Simulation summary

- tetragonal Al3Fe2Ru (space group No. 123): DFT (PBEsol) average volume per atom 12 Å³/atom
- LiNbFeSn (space group F-43m): DFT (PBEsol) average volume per atom 14 Å³/atom
- tetragonal UPSe (space group No. 129): DFT (r2SCAN) average volume per atom 22 Å³/atom; vs measured: volume 21.30 Å³/atom (diffraction)
- B6PBi3Sb2 (space group P3m1): hybrid DFT (HSE06) average volume per atom 18 Å³/atom
- Ge2BiSbSe6 (space group Cm): DFT (PBEsol) average volume per atom 24 Å³/atom
- tetragonal CuMnV10Si4 (space group No. 121): DFT (PBEsol) average volume per atom 12 Å³/atom
- tetragonal BiSrCs (space group No. 129), under an applied pressure of 1 GPa: PBEsol+D3(BJ) average volume per atom 43 Å³/atom
- CuAl2O4 (space group Fd-3m), -1% uniaxial strain along [001]: CHGNet 0.3.0 (machine-learned potential) average volume per atom 10 Å³/atom; vs measured: unstrained CuAl2O4 (Fd-3m): volume 9.40 Å³/atom (diffraction)
- trigonal Ir2Mo3V4 (space group No. 164), under an applied pressure of 8 GPa: DFT (r2SCAN) average volume per atom 14 Å³/atom
- Tl4O5Te (space group I4/m): DFT (PBEsol) average volume per atom 18 Å³/atom
- NiAs-type chromium monotelluride (space group No. 194): DFT (LDA) average volume per atom 19 Å³/atom; vs measured: volume 21.31 Å³/atom (diffraction)
- Hf3GeO8 (space group I-42m): SevenNet-l3i5+D3(BJ) (machine-learned potential) average volume per atom 11 Å³/atom
- rhombohedral CuCo3Ta2 (space group No. 166): DFT (PBEsol) average volume per atom 12 Å³/atom
- monoclinic tantalum pentoxide (space group No. 12): hybrid DFT (HSE06) average volume per atom 18 Å³/atom; vs measured: Ta2O5 (Pmmm): volume 12.73 Å³/atom (diffraction)
- triclinic Co2Gd2B3C (space group No. 1), under an applied pressure of 6 GPa: DFT (r2SCAN) average volume per atom 13 Å³/atom
- monoclinic AuCuPd4 (space group No. 12): BEEF-vdW average volume per atom 16 Å³/atom